RbAg3Te2 (P-3m1), under biaxial strain of -0.8% in the (0001) plane / DFT (PBEsol) / volume per atom 34.2 Å³ per atom [experimental value: unstrained RbAg3Te2 (C2/m): volume 28.47 Å³/atom (diffraction)]
K2H2SSe (Pm) / optB88-vdW / volume per atom 23.9 Å³ per atom
Ba3Ti2O7 (I4/mmm) / SevenNet-0+D3(BJ) (machine-learned potential) / volume per atom 14.4 Å³ per atom
rutile (titanium dioxide) / SCAN+rVV10 / volume per atom 10.4 Å³ per atom [experimental value: volume 10.39 Å³/atom (diffraction)]
YFeOSe2 (C2/m) / SevenNet-0 (machine-learned potential) / volume per atom 17.5 Å³ per atom
In2B3Sb5 (R3m) / r2SCAN meta-GGA / volume per atom 24.4 Å³ per atom
Zn2HfO4 (C2/m), under biaxial strain of +0.5% in the (010) plane / HSE06 hybrid DFT / volume per atom 13.0 Å³ per atom
CdO (F-43m), at 6 GPa / WC / volume per atom 15.4 Å³ per atom [experimental value: CdO (Fm-3m) at ambient pressure: volume 12.94 Å³/atom (diffraction)]
ZnHgSTe (Pmm2) / PET-OMAD-S (machine-learned potential) / volume per atom 26.2 Å³ per atom
GaIn4BAs6 (Cm) / HSE06 hybrid DFT / volume per atom 24.7 Å³ per atom
RhNi (P4/mmm) / MACE-MPA-0 (machine-learned potential) / volume per atom 12.7 Å³ per atom
NaLiNb2O6 (R3) / PET-OMat-S (machine-learned potential) / volume per atom 12.6 Å³ per atom
Na2Li2BaP2 (R-3m) / PET-MAD-S 1.6 (machine-learned potential) / volume per atom 22.3 Å³ per atom
BaSrAsBr (R3m) / r2SCAN+D3(BJ)-ATM / volume per atom 35.4 Å³ per atom
NbPt6Ga (P4/mmm) / BEEF-vdW / volume per atom 15.9 Å³ per atom
HfNbN (Pmn21) / r2SCAN+SOC / volume per atom 14.3 Å³ per atom
GaAlIn2Sb4 (Cm) / DFT (PBEsol) / volume per atom 31.6 Å³ per atom
orthorhombic silicon disulfide, uniaxial strain ε = +1.5% along [100] / PET-MAD-S 1.6+D3(BJ) (machine-learned potential) / volume per atom 24.8 Å³ per atom [experimental value: unstrained SiS2 (Ibam): volume 24.65 Å³/atom (diffraction)]
BaSrGa2 (P4/mmm) / DFT-LDA / volume per atom 29.3 Å³ per atom
Zr3TiZn2N2 (Pm) / DFT (PBEsol) / volume per atom 14.9 Å³ per atom
MgBeGe2AsP3 (P1) / r2SCAN meta-GGA / volume per atom 20.3 Å³ per atom
Ag4SnSb (P4mm) / r2SCAN meta-GGA / volume per atom 20.8 Å³ per atom
gamma-TiCu / HISS / volume per atom 14.1 Å³ per atom [experimental value: volume 14.22 Å³/atom (diffraction)]
Ga4AlSb5 (I-4m2) / PET-OMAD-S (machine-learned potential) / volume per atom 28.6 Å³ per atom